DFT results

| compound | space group | theory | cell volume per atom [Å3/atom] | measured |
|---|---|---|---|---|
| BiGeBO5 | P31 | r2SCAN | 11.8 | - |
| Mg30CoFeO32 | P4/mmm, no. 123 | r2SCAN+U | 9.3 | - |
| TaVC | P3m1, no. 156 | r2SCAN | 12.4 | - |
| BaMgSi | P4/nmm, no. 129 | PBEsol | 27.2 | volume = 27.88 Å³/atom (diffraction) |
| Ce7Ni2O16 | I4/mmm | r2SCAN+U | 12.9 | - |
| Cs2Na2SnSi11As10P2 | Pm, no. 6 | r2SCAN | 27.9 | - |
| NiAl3V4O16 | P-1, no. 2 | r2SCAN+U | 10.9 | - |
| BaZnS2 | C2/c, no. 15 | r2SCAN+rVV10 | 24.6 | - |
| Pb2Sc7N6 | P6_3/mmc, no. 194 | r2SCAN+rVV10 | 14.2 | - |
| Zr2CO | R-3m, no. 166 | r2SCAN | 12.6 | - |
| KTlBaPt2Ir4B7N7Te12 | P3 | r2SCAN+rVV10 | 22.0 | - |
| GdLuGaAlO6 | P-1, no. 2 | HSE06 | 10.6 | - |
| Na7AgTe4 | P42/nmc | r2SCAN+rVV10 | 30.3 | - |
| In2SiO5 | Pnnm, no. 58 | r2SCAN | 14.3 | - |
| Li3Ta5V3Fe3Co5Si8 | R3m, no. 160 | r2SCAN | 13.0 | - |
| Ba3La4Ge13 | Cmcm | r2SCAN | 26.1 | - |
| kesterite Cu2BeSnSe4 | - | HSE06 | 21.7 | - |
| PmNiSi2 | Cmcm, no. 63 | r2SCAN | 16.9 | - |
| LiMg3NiO5 | Cm | r2SCAN+U | 8.9 | - |
| Ir3Ge7 | Im-3m, no. 229 | r2SCAN | 16.5 | - |
| LaCu4Al | Cmmm, no. 65 | r2SCAN | 16.2 | - |
| Sr19In2Sn19O40 | C2, no. 5 | HSE06+D3 | 19.7 | - |
| TlVCl3 | P6_3/mmc, no. 194 | r2SCAN+rVV10 | 24.0 | - |
| Ru3Pt2 | P63/mmc | r2SCAN | 14.2 | - |